First-principles data

## hexagonal ScMn6GaGe5 (P-6m2), (20-21) surface
r²SCAN results
surface energy σ: 1.46 J m⁻²

## cubic BaPtGe (P2_13), (210) surface
r²SCAN results
work function: 3.16 eV

## monoclinic Er2Fe2Ge2C (C2/m)
r²SCAN results
remark: 4f moments left out
maximum local moment m_max: 2.04 μB
magnetization: 0.00 T
absolute spin polarisation at the Fermi level: 0.00 %
min(E_non-FM) − EFM: -157 meV per magnetic atom

## monoclinic Cs2Ba2O3 (P2_1/c), (011) surface
r²SCAN results
remark: perhaps lowered by a distortion
surface energy σ: 0.32 J m⁻²

## tetragonal MgAl2SnN4 (I-42m), (111) surface
r²SCAN results
remark: may be polar
surface energy σ: 2.49 J m⁻²

## monoclinic NdMg2FeO6 (Pc)
r²SCAN results
volume per atom: 10.5 Å³/atom

## orthorhombic CaLu2O4 (Pnma)
r²SCAN results
theoretical density: 8.20 g/cm^3
energy above the convex hull of competing phases: 32 meV/atom
cohesive energy: 6.80 eV/atom
lab value: density = 8.09 g/cm³ (CaFe2O4 type, single crystal, X-ray diffraction)

## tetragonal RhCu8 (I4/mmm)
r²SCAN results
incompressibility: 175 GPa

## orthorhombic FeNi2B (Pnma)
r²SCAN results
net magnetic moment μ: 0.82 μ_B/atom

## orthorhombic Mg2(BO3)F (Pnma)
r2SCAN+rVV10 results
E_form: -3.14 eV/atom

## monoclinic Na3ZrF7 (Cm), no spin
r²SCAN results
volume per atom: 13.7 Å³/atom

## Fe5Pd7 (P4/mmm)
r²SCAN results
net magnetic moment μ: 1.53 μ_B/atom

## monoclinic Ca4MgO5 (C2/m)
r²SCAN results
shear modulus of elasticity: 83 GPa
modulus of elasticity: 203 GPa

## CaCd2As2 (P-3m1)
AFQMC on the volume (with the RPA's size correction and r2SCAN+rVV10's curve) results
AFQMC bulk modulus: 60.2 GPa
equilibrium volume V0 from auxiliary-field QMC: 24.06 Å³/atom
lab value: volume = 23.99 Å³/atom (diffraction)

## cubic Mg4Rh7As6 (Im-3m), (110) surface
r²SCAN results
surface energy σ: 1.28 J m⁻²

## monoclinic VAs2 (C2/m)
r²SCAN results
net magnetic moment μ: 0.00 μ_B/atom